Simulation summary

We ran rev-vdW-DF2 on the (100) surface of Ag2Ga2SSe3 [C2] (10.9 Å film) and found that its electron affinity (EA) is 4.77 eV. When Cd2STe [I-42d] is calculated with HSE, the calculated largest Eg near the Fermi energy is 1.585 eV and the calculated highest occupied to lowest unoccupied eigenvalue gap is 1.585 eV. When a substitutional Hf impurity at the Pu site (Hf_Pu) in PuGa6 [P4/nbm] (1/4 substitution) is calculated with GGA-PBEsol (remark: not the ground state), the cell length a is 5.810 Å, the c-axis length is 7.526 Å, the ⟨dNN⟩ (dopant site, 12-fold coordination) is 3.074 Å and the volume change per atom is -1.887 %. We ran HISS on the (001) surface plane of Pd4Cu5 [Immm] (slab thickness = 10.6 Å) and found that its work function Φ is 4.85 eV. When Pb6S2TeSe3 [C2] is calculated with PET-MAD-S 1.6 (machine-learned potential), the ΔHf is -0.65 eV per atom. When the (100) surface plane of β-TaNO [P21/c] (slab thickness = 14.7 Å) is calculated with HSEsol, the calculated direct band gap is 2.661 eV. When bulk TaNO (P21/c) is measured, the smallest direct gap is 2.67 eV (powder, optical). When neutral antisite Al on the Ni sublattice (Al_Ni) in NiAlS2 [I-42d] (32-atom host supercell) is calculated with r²SCAN, the electronic density of states near the Fermi level (within about 0.4 eV) is 0.324 states/eV per atom, the spin polarisation of the electronic states near the Fermi level is -95.44 %, the net spin magnetization integrated over the cell is 5 μB and the largest local spin magnetic moment μ_spin is 0.779 μB. When a thin (010)-oriented layer of CoPt3Ni3 (ca. 7 Å thick, in the ordered crystal's own setting, outermost Pt sites occupied by Pd) is calculated with HSEsol, the calculated Eg is 0.00 eV. We ran r²SCAN on WV2IrO8 [Imm2] and found that its electronic density of states near the Fermi level (within about 0.4 eV) is 0.227 states/eV per atom, its spin polarisation of the electronic states near the Fermi level is 82.42 % and its largest local spin magnetic moment μ_spin is 1.431 μB. When the (010) surface plane of NbRu4CuAl4 [Amm2] (slab thickness = 8.4 Å) is calculated with HSE, the calculated Eg is 0.00 eV. When Ni2InSnBi2 [P42/mcm] is calculated with r²SCAN, the density is 9.649 g cm⁻³, the mean distance to the closest neighbouring atom is 2.762 Å, the cell length a is 6.388 Å, the c-axis length is 6.485 Å, the average distance d_avg from Sn to the 4 nearest atoms is 2.725 Å and the average distance d_avg from Bi to the 4 nearest atoms is 2.781 Å. When Sn4Si2Ge5N [P1] (middle pair) is calculated with r²SCAN (remark: doubtful: the cells may differ in a second way, such as a distortion that only some of them made, so their differences needn't come from the stated change), the pair interaction energy E_int (negative values indicate attraction) is -1.451 eV. We ran vdW-DF2 on the (100) surface of Nb2PdSi2 [P4/mbm] (9.6 Å film) and found that its electronic density of states near the Fermi level (within about 0.2 eV) is 0.853 states/eV per atom. When ScPtCuSn [F-43m] is calculated with GGA-PBEsol, the reflectance R at λ = 589 nm is 57.47 %, the extinction coefficient κ (λ = 589 nm) is 3.321, the index of refraction at 193 nm is 1.558 and the extinction coefficient κ (λ = 193 nm) is 2.480. When the (010) surface plane of Ta5Rh [Cmmm] (slab thickness = 13.6 Å) is calculated with r²SCAN, the work function Φ is 4.77 eV. We ran r²SCAN on Nb2V2S5Te3 [Pm] and found that its electronic density of states near the Fermi level (within about 0.4 eV) is 0.340 states/eV per atom, its spin polarisation of the electronic states near the Fermi level is -35.58 % and its largest local spin magnetic moment μ_spin is 1.344 μB. We ran HSE on the (10-11) surface of Mg3Pd4Al2 [P-3m1] (10.3 Å film) and found that its electronic density of states near the Fermi level (within about 0.2 eV) is 0.333 states/eV per atom. We ran r²SCAN on Y2Ge3 [Immm] and found that its cell length a is 4.060 Å, its b lattice parameter is 6.417 Å, its c-axis length is 8.367 Å, its density is 6.029 g cm⁻³, its mean distance to the closest neighbouring atom is 2.776 Å and its minimum interatomic distance is 2.541 Å. We ran r²SCAN on Ir2Ga9 [Pc] and found that its electronic density of states near the Fermi level (within about 0.4 eV) is 0.205 states/eV per atom. When RuCuO4 [P21/c] is calculated with GGA-PBEsol, the electronic density of states near the Fermi level (within about 0.4 eV) is 0.654 states/eV per atom, the Voigt–Reuss–Hill shear modulus is 73.69 GPa, the aggregate Young's modulus Y (VRH) is 194.5 GPa, the Poisson's ratio from the Hill-averaged bulk and shear moduli is 0.320, the polycrystalline longitudinal sound velocity is 6.628 km s⁻¹ and the polycrystalline transverse sound velocity is 3.414 km s⁻¹. When a substitutional Hg impurity at the Al site (Hg_Al) (site 4 of 6) in GaAl6P6Sb [Cm] (1/18 substitution) is calculated with GGA-PBEsol, the electronic density of states near the Fermi level (within about 0.4 eV) is 0.074 states/eV per atom. We ran r²SCAN on a substitutional Al impurity at the Ge site (Al_Ge) in Ba3GeO5 [P-43m] (1/4 substitution) and found that its net spin magnetization integrated over the cell is 1 μB and its largest local spin magnetic moment μ_spin is 0.244 μB. When the (101) surface plane of Rh2NiAl3 [P4/mmm] (slab thickness = 11.2 Å) is calculated with HISS, the work function Φ is 3.76 eV. When Se [P3121] is calculated with rev-vdW-DF2, the calculated largest Eg near the Fermi energy is 0.458 eV and the calculated highest occupied to lowest unoccupied eigenvalue gap is 0.458 eV. Experimentally, it has a band gap of 1.8 eV (grey (trigonal)). When a neutral In vacancy (V_In) (site 2 of 6) in In3GaSe2S2 [P3m1] (48-atom host supercell) is calculated with r2SCAN+D3(BJ) (remark: doubtful: the moment doesn't fit the electron count, so bands are partly filled on this k-mesh), the net spin magnetization integrated over the cell is 0.783 μB and the largest local spin magnetic moment μ_spin is 0.172 μB. We ran r²SCAN on a neutral Te vacancy in ZnCr2Te4 [Fd-3m] (28-atom cell) and found that its electronic density of states near the Fermi level (within about 0.4 eV) is 0.225 states/eV per atom, its spin polarisation of the electronic states near the Fermi level is 93.60 %, its net spin magnetization integrated over the cell is 25.96 μB and its largest local spin magnetic moment μ_spin is 3.601 μB. When Bi2P2TeS [Pmn21] is calculated with HSE (remark: doubtful: it includes the strain energy of another functional's geometry), the ΔHf is 0.05 eV per atom. When CdHgMg4S4Se2 [Pm] is calculated with AK13, the hole effective mass (harmonic mean over directions) is 0.621 mₑ. When the (001) surface of ScZnIn2 [Cmcm] (9.9 Å film) is calculated with GGA-PBEsol, the electronic density of states near the Fermi level (within about 0.2 eV) is 0.746 states/eV per atom. We ran r²SCAN on the (100) surface plane of NiCu2Si [I-4m2] (slab thickness = 3.6 Å) (remark: doubtful) and found that its electronic density of states near the Fermi level (within about 0.2 eV) is 0.382 states/eV per atom. When the (001) surface plane of CoNi [C2/m] (slab thickness = 15.1 Å) is calculated with mBEEF, the work function Φ is 4.54 eV. We ran PET-MAD-S 1.6 (machine-learned potential) on TaIr2Ga [I4/mmm] and found that its bulk modulus is 242 GPa.